Computed values

* trigonal Be2AsI (P-3m1), (11-20) face: r2SCAN+rVV10 semilocal ionisation energy 3.88 eV, semilocal electron affinity 3.47 eV
* rhombohedral Y2O3 (R-3c): r2SCAN meta-GGA net magnetic moment 0.0 μB per atom
* tetragonal NaSiBO4 (I-4): DD-r2SCANH theoretical band gap 10.4 eV
* hexagonal NaF (P63/mmc), (10-11) face: r2SCAN meta-GGA surface energy 0.6 J/m²
* Au Σ5(310) with Y: our DFT code (PBE) work of separation 1.76 J/m², segregation energy -1.05 eV per solute, segregation energy of the least bound solute -1.05 eV, boundary expansion 1.15 Å
* monoclinic InBa2N (P21/m): r2SCAN+rVV10 volume 29 Å³ per atom
* YBiO3 (P4/nmm): r2SCAN+D4 density 7.35 g/cm³
* tetragonal Ca3Si4 (P-4m2): r2SCAN meta-GGA volume 22 Å³ per atom
* MoC/HfO2 (2.2 nm)/SiO2 (1 nm) with 2 La in the cap plane and 4 Ti in the contact plane: VASP (PBE) threshold voltage 0.397 V, log10 of the gate leakage -8.07 A/cm², effective work function 4.62 eV
* TlBiOF2 (P4/nmm): HSE06 hybrid DFT theoretical band gap 3.6 eV
* 1.8 nm HfO2 film on 0.4 nm SiO2 with a top electrode of TiC, 2 N in the oxygen atomic layer and 4 Hf in the contact layer: DFT (PBE) work of separation 6.53 J/m²
* trigonal HgBaI (P-3m1), spin-restricted: vdW-DF-cx volume 41 Å³ per atom
* LaPdGe (Pmmn), (021) surface: r2SCAN meta-GGA work function 2.7 eV
* Se–Ga complex in the 8 µm Si layer doped at 3×10¹⁴ cm⁻³: VASP (PBE, full mesh) first level above the valence edge 0.792 eV, last level's depth under the conduction edge 0.363 eV, log10 of the dark current -17.9 A/cm²
* C5H3O4 (P21/c): r2SCAN meta-GGA density 1.57 g/cm³, energy above competing phases 90 meV/atom, cohesive energy 5.43 eV/atom
* GaRh3Te6 (P-31m): r2SCAN meta-GGA formation energy -0.4 eV per atom
* Cd2Ge5Se12 (I-4): r2SCAN+rVV10 net magnetic moment 0.0 μB per atom
* monoclinic CdBrCl (P21/c): r2SCAN+rVV10 density 4.70 g/cm³, cohesive energy 2.61 eV/atom
* Pt/Ir/Ru(0001) at −1.5% strain, 25 °C, 10 Pa: VASP (RPBE) lowest exchange energy with the second layer 0.56 eV, barrier of O + H 0.98 eV, barrier of OH + H 0.48 eV, log10 of the cleaning time in seconds 4.80
* half-Heusler LaPtBi (F-43m), (100) surface, another cut: DFT (PBE) surface energy 0.8 J/m²
* orthorhombic Au2ThLa (Amm2): r2SCAN meta-GGA volume 27 Å³ per atom
* hieratite (K2SiF6): HSE06 hybrid DFT theoretical band gap 9.9 eV [experiment: optical gap = 9.6 eV (powder, 7.3 K, exciton peak in synchrotron VUV luminescence excitation spectrum)]
* Si_(1−x)Ge_x (x = 25%) doped with 10^19.5 cm⁻³ Ga and grown at 900 °C: HSE (25% exact exchange in Si, 33% in Ge) defect energies with mass action log10 of the holes per cm³ 19.50, supersaturation -0.198 eV
* Ru: the Ru(0001) surface with 1 F and 2 H added, structure 8b4a5c: our DFT code (PBEsol) energy from the start -3.62 eV
* WIr2 (Cmcm): r2SCAN meta-GGA formation energy -0.3 eV per atom
* rhombohedral SnS2 (R-3m): HSE06+D3 theoretical least direct gap 2.52 eV, density 4.65 g/cm³, energy above competing phases -81 meV/atom [experiment: SnS2 (CdI2 type (C6), P-3m1): smallest direct gap = 2.88 eV (direct transition, optical absorption); SnS2 (α): density = 4.5 g/cm³]
* BaPdTl (C2/m), (11-2) surface: r2SCAN meta-GGA work function 2.9 eV
* BiBO3 (R-3c): HSE06 hybrid DFT theoretical least direct gap 4.45 eV
* orthorhombic NbOF3 (Imm2): HSE06+D3 formation energy -3.0 eV per atom
* Li2SnS3 (C2/c), (13-3) surface: r2SCAN+rVV10 semilocal ionisation energy 6.03 eV, semilocal electron affinity 4.25 eV
* orthorhombic Ir2Si (Pnma), compare: mixture: DFT (PBEsol) volume in PBEsol 13.34 Å³ per atom, formation energy in PBEsol -0.509 eV per atom
* Ca3Zr2Ta2N8 (C2/m): r2SCAN meta-GGA density 6.35 g/cm³, energy above competing phases 15 meV/atom, cohesive energy 6.37 eV/atom